Computed values

| Compound | Space group | System | lab value | Method | Remark | Result |
|---|---|---|---|---|---|---|
| BaCuSb | P6₃/mmc | - | - | HSE06 with spin-orbit coupling | - | ΔEg (smallest vertical gap minus band gap, HSE06 with SOC) 0.42 eV; HSE06 band gap reduction due to spin-orbit coupling 0.17 eV |
| AgRbSe | P4/nmm | - | - | r2SCAN+rVV10 | - | ΔHf -0.78 eV atom⁻¹ |
| rhombohedral Laves phase GaGd₂Rh₃ | - | - | - | DFT (r2SCAN) | - | ΔHf -0.87 eV atom⁻¹ |
| CuGe | P63/mmc | - | - | r2SCAN+rVV10 | - | volume per atom 15.1 A^3/atom |
| F₆GePt | R3̄ | - | - | DFT (r2SCAN) | - | calculated smallest direct gap 2.39 eV |
| Ga₆HfTa | Fm3̄m | NM calculation | - | DFT (PBE) | - | crystallographic density Dx 9.57 g/cc; cohesive energy of the solid 3.94 eV atom⁻¹; N(EF) 0.58 per eV per atom |
| spinel MgSc2Se4 | Fd-3m | - | - | r2SCAN+rVV10 | - | ΔHf -1.83 eV atom⁻¹ |
| Mg₇Sn₂Te₃ | R3m | - | - | DFT (r2SCAN) | - | magnetic moment per atom 0.00 μB/atom |
| Al₂Cu₂MgTe₅ | Cm | - | - | hybrid DFT (HSE06) | - | calculated smallest direct gap 1.92 eV |
| MgS₂Sc | R3̄m | - | - | DFT (r2SCAN) | - | shear modulus G 59 GPa; tensile modulus 146 GPa |
| NaHS | P21/m | - | - | DFT (PBE) | - | shear modulus G 7.7 GPa; tensile modulus 20 GPa |
| KFePdF6 | F-43m | - | - | r2SCAN+U | - | maximum on-site magnetic moment 4.01 μ_B; saturation magnetic polarisation Js 0.26 T; lowest energy among non-FM spin configurations, referenced to FM 71 meV per magnetic atom |
| InPt₂Th₂ | P4/mbm | - | - | DFT (r2SCAN) | - | crystallographic density Dx 13.35 g/cc; signed distance to the hull of all other phases (positive above) -29 meV atom⁻¹; cohesive energy of the solid 6.33 eV atom⁻¹; N(EF) 0.63 per eV per atom |
| Ge₅Mn₆Pd₆ | P6̄2m | transition: Curie | - | PBE linear response | - | Curie-Weiss temperature from linear response 693 K; magnon bandwidth from linear-response theory 144 meV |
| (C₂H₈N)₂(Br₂)Br₂ | Pbam | - | - | r2SCAN+D4 | - | crystallographic density Dx 2.01 g/cc; signed distance to the hull of all other phases (positive above) 92 meV atom⁻¹ |
| Tm2O3 | C2/m | gap: HSE06, wavelength: 589, thickness: 500 | refractive index 2.015 (B, at 589 nm) | an independent-particle absorption spectrum (PBE, shifted to HSE06's gap) | 4f levels left out | calculated absorption onset relative to the band gap 0.27 eV; spread in the absorption edge across light polarizations 0.33 eV; linear absorption coefficient at a wavelength of 589 nm 0.00 per μm; theoretical maximum solar cell efficiency for a film 500 nm thick 0.0 %; optical constant n at 589 nm 2.00; refractive-index anisotropy at 589 nm 0.039 |
| KAgSe | P4/nmm | - | volume 25.84 Å³/atom (diffraction) | DFT (PBE) | - | volume per atom 26.9 A^3/atom |
| B₂TiW | Amm2 | - | - | DFT (PBE) | - | ΔHf -0.79 eV atom⁻¹ |
| Br₆Li₂Po | P3̄1m | - | - | r2SCAN+rVV10 | - | magnetic moment per atom 0.00 μB/atom |
| trigonal kalsilite (AlKO₄Si) | - | - | - | hybrid DFT (HSE06) | - | magnetic moment per atom 0.00 μB/atom |
| B₂GaV₂ | Pmmn | - | - | DFT (r2SCAN) | - | volume per atom 10.1 A^3/atom |
| La₂Mn₂NSi₂ | C2/m | - | - | DFT (r2SCAN) | - | magnetic moment per atom 0.00 μB/atom |
| BeGe₃Na₂ | Pmma | - | - | r2SCAN+rVV10 | - | volume per atom 21.2 A^3/atom |
| Hf₂Pd | I4/mmm | - | - | DFT (PBE) | - | magnetic moment per atom 0.00 μB/atom |
| Br₆MnRb₂ | Fm3̄m | - | - | r2SCAN+U | - | lowest energy among non-FM spin configurations, referenced to FM -5.2 meV per magnetic atom |
| CoSc₂ | I4/mcm | - | - | DFT (r2SCAN) | - | crystallographic density Dx 4.40 g/cc; signed distance to the hull of all other phases (positive above) 63 meV atom⁻¹; N(EF) 0.97 per eV per atom |
| Cr₂MoO₆ | P4₂/mnm | - | - | r2SCAN+U | - | maximum on-site magnetic moment 2.36 μ_B; saturation magnetic polarisation Js 0.00 T; lowest energy among non-FM spin configurations, referenced to FM -9 meV per magnetic atom |
| RuS₂ | I4̄m2 | - | RuS2 (Pa-3): volume 14.72 Å³/atom (diffraction) | DFT (r2SCAN) | - | volume per atom 17.6 A^3/atom |
| Cl₆Cs₂Mn | Fm3̄m | - | - | r2SCAN+rVV10 | - | conduction-band-edge exchange splitting ΔEex 0.00 eV |
| LaNRh | P4₂/mmc | - | - | DFT (r2SCAN) | - | volume per atom 18.0 A^3/atom |
| LiTlBeF4 | P63 | - | - | hybrid DFT (HSE06) | - | calculated smallest direct gap 6.58 eV; crystallographic density Dx 4.72 g/cc; signed distance to the hull of all other phases (positive above) -9 meV atom⁻¹ |
| AlCl₈Re | Cmcm | - | - | r2SCAN+rVV10 | the magnetic order is undecided | maximum on-site magnetic moment 1.08 μ_B; saturation magnetic polarisation Js 0.09 T; lowest energy among non-FM spin configurations, referenced to FM 0.0 meV per magnetic atom |